We ran r2SCAN meta-GGA on cubic MnAu<sub>2</sub>Zn in Fm-3m, no. 225 and found that its site moments (Mn) is 4.17 μB and its site moments (Au) is 0.04 μB. When orthorhombic CrWO<sub>4</sub> in Cmmm, no. 65 is calculated with r²SCAN+U, the site moments (Cr) is 2.47 μB and the site moments (W) is 0.49 μB. We ran r²SCAN+U on cubic La<sub>7</sub>AgMn<sub>8</sub>O<sub>24</sub> in Pm-3m, no. 221 and found that its site moments (Mn) is 3.27 μB. When cubic CaCu<sub>3</sub>Ge<sub>4</sub>O<sub>12</sub> in Im-3, no. 204 is calculated with r2SCAN meta-GGA, the site moments (Cu) is 0.68 μB and the site moments (O) is 0.08 μB. Measurements on CaCu3Ge4O12 (Im-3) find an ordered moment of 1.1 μB (polycrystal, for Cu, 5 K, SQUID saturation magnetization per Cu). When cubic InMo<sub>4</sub>S<sub>8</sub> in F-43m, no. 216 is calculated with r2SCAN meta-GGA, the site moments (Mo) is 0.17 μB. When AuIrF6 in P-1 is calculated with r²SCAN+rVV10, the site moments (Au) is 0.50 μB and the site moments (Ir) is 0.59 μB. We ran r2SCAN meta-GGA on cubic Ag<sub>2</sub>Mg<sub>2</sub>F<sub>7</sub> in Fd-3m, no. 227 and found that its site moments (Ag) is 0.34 μB. We ran r²SCAN+U on ilmenite-type CoMnO<sub>3</sub> and found that its site moments (Co) is 2.55 μB, its site moments (Mn) is -2.58 μB and its site moments (O) is 0.07 μB. When WO2 in Fm-3m is calculated with r²SCAN+U, the site moments (W) is 1.14 μB. We ran r2SCAN meta-GGA on cubic CrIr<sub>3</sub> in Pm-3m, no. 221 and found that its site moments (Cr) is 2.33 μB and its site moments (Ir) is -0.34 μB. When tetragonal VWO<sub>4</sub> in I4<sub>1</sub>md, no. 109 is calculated with r²SCAN+U, the site moments (V) is 1.56 μB and the site moments (W) is 0.50 μB. When monoclinic TiVO<sub>4</sub> in C2/m, no. 12 is calculated with r²SCAN+U, the site moments (V) is 0.72 μB. When KSrPuF6 in P-31c is calculated with r2SCAN meta-GGA, the site moments (Pu) is 4.39 μB. We ran r2SCAN meta-GGA on monoclinic Sr<sub>2</sub>MgRuO<sub>6</sub> in C2/m, no. 12 and found that its site moments (Ru) is 1.07 μB. When FeB-type manganese monoboride in Pnma, no. 62 is calculated with r2SCAN meta-GGA, the site moments (Mn) is 2.15 μB and the site moments (B) is -0.11 μB. We ran r²SCAN+U on monoclinic Ga<sub>4</sub>VO<sub>8</sub> in C2/m, no. 12 and found that its site moments (V) is 0.82 μB. We ran r²SCAN+U on Ba2VO4 in P21/c and found that its site moments (V) is 0.69 μB. We ran r²SCAN+U on tetragonal Mg<sub>2</sub>VO<sub>4</sub> in I4<sub>1</sub>/amd, no. 141 and found that its site moments (V) is 0.76 μB. We ran r²SCAN+U on monoclinic Ba<sub>2</sub>CeTaO<sub>6</sub> in C2/m, no. 12 and found that its site moments (Ce) is 0.93 μB. We ran r2SCAN meta-GGA on A15 niobium-tin and found that its site moments (Nb) is 0.10 μB. When rhombohedral Ca<sub>4</sub>IrO<sub>6</sub> in R-3c, no. 167 is calculated with r2SCAN meta-GGA, the site moments (Ir) is 0.46 μB. Measurements on it find an ordered moment of 0.42 μB (for Ir, taking the moments' arrangement from a calculation, at 4 K, by neutron diffraction, on a powder). We ran r²SCAN+U on orthorhombic manganese orthovanadate and found that its site moments (V) is 0.08 μB.